{"compound": "monoclinic I6Pb5S2", "space_group": "C2/m", "method": "MS2", "cell parameter a [angstrom]": 14.564, "b [angstrom]": 4.435, "cell length c [angstrom]": 14.819, "lattice parameter β [°]": 98.34, "measured": "a = 14.338, b = 4.437, c = 14.552 Å (single crystal, single-crystal X-ray diffraction, on the paper's own axes)"}
{"compound": "H-phase AlCTi2", "method": "PBE0", "cell parameter a [angstrom]": 3.042, "cell length c [angstrom]": 13.664, "measured": "a = 3.063, c = 13.645 Å (powder, X-ray diffraction)"}
{"compound": "tetragonal Ba4Ga4Se12Sn", "space_group": "P-42_1c", "method": "HSE06", "cell parameter a [angstrom]": 13.827, "cell length c [angstrom]": 6.515, "measured": "a = 13.607, c = 6.51 Å (tetragonal)"}
{"compound": "chalcopyrite CuInS2", "space_group": "I-42d", "method": "PBEsol", "cell parameter a [angstrom]": 5.483, "cell length c [angstrom]": 11.046, "measured": "a = 5.55, c = 11.08 Å (chalcopyrite)"}
{"compound": "fcc palladium", "method": "revTPSS", "cell parameter a [angstrom]": 3.879, "measured": "a = 3.89 Å (synthetic)"}
{"compound": "B2 ScRu", "space_group": "Pm-3m", "method": "MS2", "cell parameter a [angstrom]": 3.192, "measured": "a = 3.203 Å (CsCl type)"}
{"compound": "indium monoantimonide-I", "method": "r2SCAN", "cell parameter a [angstrom]": 6.556, "measured": "a = 6.479 Å (powder X-ray diffraction)"}
{"compound": "defect stannite HgIn2Te4", "method": "revPBE", "cell parameter a [angstrom]": 6.405, "cell length c [angstrom]": 13.232, "measured": "a = 6.186, c = 12.37 Å (defect stannite)"}
{"compound": "orthorhombic CdCeCsSe3", "space_group": "Cmcm", "method": "PBEsol", "cell parameter a [angstrom]": 4.356, "b [angstrom]": 15.777, "cell length c [angstrom]": 11.256, "measured": "a = 4.388, b = 15.758, c = 11.424 Å (153 K, diffraction, on the paper's own axes)"}
{"compound": "Zr3Al", "space_group": "Pm-3m", "method": "PBEsol", "cell parameter a [angstrom]": 4.329, "measured": "a = 4.37 Å (L1_2)"}
{"compound": "palmierite-type barium orthovanadate", "method": "vdW-DF2", "cell parameter a [angstrom]": 5.945, "cell length c [angstrom]": 21.727, "measured": "a = 5.785, c = 21.317 Å (powder X-ray diffraction)"}
{"compound": "orthorhombic divanadium pentoxide", "space_group": "Pmmn", "method": "MS2", "cell parameter a [angstrom]": 3.547, "b [angstrom]": 11.496, "cell length c [angstrom]": 4.409, "measured": "a = 11.493, b = 3.562, c = 4.369 Å (powder X-ray diffraction, on the paper's own axes)"}